Simulation summary

1. HfN2Nb [Imma, No. 74]: SCAN (remark: doubtful: it includes the strain energy of another functional's geometry) formation energy -1.51 eV/atom
2. MgZn5O6 [R3], +2% biaxial strain in the (0001) plane: MACE-MPA-0 (machine-learned potential) cell volume per atom 12.6 Å^3/atom
3. C2Ta3 [P63/mmc, No. 194]: r2SCAN cell volume per atom 13.3 Å^3/atom
4. Ba2HfNbO6 [P4/mmm, No. 123]: PBEsol a-axis lattice constant 4.119 Å, unit-cell edge length c 8.255 Å, ρ_calc 7.611 g cm⁻³, average distance from each atom to its closest neighbor 2.218 Å
5. NbO10Ta2V [Pm, No. 6], uniaxial [100] strain of +2%: r2SCAN cell volume per atom 13.6 Å^3/atom
6. BaMoSb2 [I4/mmm, No. 139]: r2SCAN (remark: doubtful) average DOS within approximately ±0.2 eV of the Fermi level 0.416 states/eV per atom
7. rutile SnO2 [P42/mnm], +1% uniaxial strain along [100]: MACE-MPA-0 (machine-learned potential) strain energy 0.480 meV per atom, applied uniaxial stress (σ > 0 for tension) 1.230 GPa
8. Zn2SSe [P3m1], +1% biaxial strain in the (0001) plane: HSE06 calculated band gap Eg 2.42 eV
9. β-Si3N4 [P63/m], -1.5% uniaxial strain along [0001]: PBEsol calculated band gap Eg 4.39 eV [measured: unstrained Si3N4 (amorphous): band gap 5.0 eV (298 K)]
10. disilver sulfide (Ag2S) [Cmcm, No. 63], -2.4% isotropic strain within the (001) plane: PBEsol cell volume per atom 19.2 Å^3/atom [measured: unstrained Ag2S (P21/c): volume 17.97 Å³/atom (diffraction)]
11. ordered Ge0.5Si0.5P [R3m, No. 160]: PET-MAD-S 1.6 (machine-learned potential) (remark: doubtful: it includes the strain energy of another functional's geometry) formation energy -0.06 eV/atom
12. ordered AlTe0.25Se0.25S0.5 [P3m1, No. 156], +1.5% isotropic strain within the (0001) plane: PBE+D3(BJ) lowest optical phonon frequency at Γ (imaginary shown as negative) 25.72 1/cm